Simulation summary

We ran PBE+U on rhombohedral Cs2 F12 Mn3 Sn1 (R-3m, No. 166) and found that its energy of formation is -2.99 eV per atom.
We ran GFN1-xTB (tight binding) on rhombohedral ordered CoGe0.25Si0.75 (R3, No. 146) (under uniaxial strain of +2% in the [1-100] direction, other dimensions fixed) and found that its energy relative to the unstrained cell is 3.937 meV/atom and its uniaxial stress, positive in tension is 5.234 GPa.
We ran r2SCAN on tetragonal zirconium oxide sulfide (remark: doubtful) and found that its static permittivity is 21.8.
When CeVO4 (I41/amd) is calculated with PET-OMat-S (machine-learned potential), the volume is 14.9 Å³ per atom. Experimentally, CeVO4 (I41/amd) has a volume of 14.73 Å³/atom (diffraction).
When Mn3ZnN (Pm-3m) is calculated with PBE (remark: not the ground state), the net moment is 0.83 μB per atom.
We ran PBEsol on tetragonal H1 Li4 P1 (I41/a, No. 88) and found that its lowest optical phonon at the zone centre (negative if imaginary) is 99.11 cm⁻¹, its mean electronic relative permittivity is 6.704 and its long-wavelength refractive index (mean over directions) is 2.589.
We ran PBEsol on rhombohedral C6 Si1 Ta5 Ti2 (R3m, No. 160) and found that its energy of formation is -0.71 eV per atom.
When C3Si5 (P3m1) is calculated with LDA, the calculated band gap is 0.00 eV.
We ran MACE-MPA-0 (machine-learned potential) on AlTaO4 (I-4m2) (remark: without LO-TO splitting) and found that its top optical phonon is 702 cm⁻¹.
We ran LDA on orthorhombic Co1 Ge1 Pd5 Si2 (Amm2, No. 38) (remark: doubtful: it includes the strain energy of another functional's geometry) and found that its energy of formation is -0.60 eV per atom.
When hexagonal As2 P1 Y1 Zn3 (P-6m2, No. 187) is calculated with LDA, the volume is 24.5 Å³ per atom.
When tetragonal Cd1 Pb1 S2 (P4/mmm, No. 123) is calculated with PET-MAD-S 1.6 (machine-learned potential), the volume is 23.7 Å³ per atom.
When trigonal ordered ZrS1.6Se0.4 (P-3m1, No. 164) is calculated with PBE+D3(BJ), the density is 4.322 g/cm³, the mean distance to the nearest neighbour is 2.573 Å, the lattice constant a is 3.655 Å, the lattice constant c is 28.90 Å and the mean distance from the Zr site to its 6 nearest neighbours is 2.583 Å.
We ran r2SCAN on tetragonal Ge1 Pt1 Ta1 (P4/nmm, No. 129) (at p = 2 GPa) and found that its density of states within about 0.2 eV of the Fermi level is 0.641 states/eV per atom.
When tetragonal Hf1 N5 Nb4 (I4/mmm, No. 139) (+1.5% axial strain in the [001] direction) is calculated with PBE, the volume is 11.1 Å³ per atom.
When trigonal Hg2 Mg1 S2 Se1 (P3m1, No. 156) (at p = 2 GPa) is calculated with CHGNet 0.3.0 (machine-learned potential), the volume is 25.8 Å³ per atom.
When a two-dimensional structure of BAs (boron monoarsenide) is calculated with PET-OMAD-S+D3(BJ) (machine-learned potential), the mean in-plane Young's modulus of the sheet is 112.4 N/m.
We ran HSE06@PBE on cubic Rb2SnBr6 (rubidium hexabromostannate(IV)) (Fm-3m, No. 225) (constrained to the Rb2SnI6 lattice) and found that its calculated band gap is 2.72 eV.
We ran Stillinger-Weber (force field) on trigonal ordered Cd0.5Hg0.5Te (P3m1, No. 156) ((0001) in-plane biaxial strain of +1.5%) and found that its lowest optical phonon at the zone centre (negative if imaginary) is 45.16 cm⁻¹.
We ran PBEsol on rhombohedral ordered ZnSe0.5Te0.5 (R3m, No. 160) ((0001) in-plane biaxial strain of +0.5%) and found that its strain normal to the (0001) plane is -0.319 %.
We ran r2SCAN+D3(BJ) on TaWSe4 (P-3m1) (-0.5% biaxial strain in the (0001) plane) and found that its strain normal to the (0001) plane is 0.085 %.
When WRu3O8 (P2/m) (+4.5% biaxial strain in the (001) plane, other dimensions held) is calculated with optB86b-vdW (remark: doubtful: the average over energy may be far from the value at the Fermi level itself, and can even change the other way), the density of states within about 0.4 eV of the Fermi level is 0.718 states/eV per atom.
We ran LDA on elpasolite caesium lithium yttrium chloride (Fm-3m, No. 225) (at p = 1.5 GPa) (remark: without LO-TO splitting) and found that its top optical phonon is 313 cm⁻¹.
When hexagonal ordered Ge0.75Si0.25 (P63mc, No. 186) is calculated with PBE, the energy of formation is 0.03 eV per atom.
We ran GFN1-xTB (tight binding) on monoclinic Ge1 N4 Si2 (Pm, No. 6) (+1.6% axial strain in the [100] direction) and found that its calculated smallest direct gap is 3.921 eV.
We ran PBEsol on cubic Al1 W3 (Pm-3n, No. 223) and found that its energy of formation is -0.08 eV per atom.
When tetragonal C1 Hf1 N2 Nb2 (I4mm, No. 107) is calculated with PBE, the density is 9.870 g/cm³, the mean distance to the nearest neighbour is 2.201 Å, the lattice constant a is 3.158 Å, the lattice constant c is 13.64 Å and the mean distance from the Nb site to its 6 nearest neighbours is 2.257 Å.
We ran PBEsol on tetragonal N1 Zr2 (P42/mnm, No. 136) (+1.2% axial strain in the [001] direction) and found that its density of states within about 0.2 eV of the Fermi level is 0.521 states/eV per atom, its energy relative to the unstrained cell is 2.197 meV/atom and its uniaxial stress, positive in tension is 3.820 GPa.
When cubic perovskite yttrium monoaluminate is calculated with PBE, the volume is 10.2 Å³ per atom. When YAlO3 (P63/mmc) is measured, the volume is 12.34 Å³/atom (diffraction).
When GeZrO4 (Cmmm) is calculated with r2SCAN, the hole mass (harmonic mean over directions) is 1.704 m_e, the shear modulus (Hill average) is 113.0 GPa, the Young's modulus (Hill average) is 290.9 GPa, the Poisson's ratio (Hill average) is 0.287 and the longitudinal speed of sound in a polycrystal is 8.179 km/s.
We ran SevenNet-l3i5 (machine-learned potential) on tetragonal Ba1 Mn1 Pd2 (P4/mmm, No. 123) and found that its energy of formation is -0.20 eV per atom.
When HfNiGe2Si2 (F222) is calculated with PBE, the longest distance from Ge to its first shell of neighbours is 2.867 Å.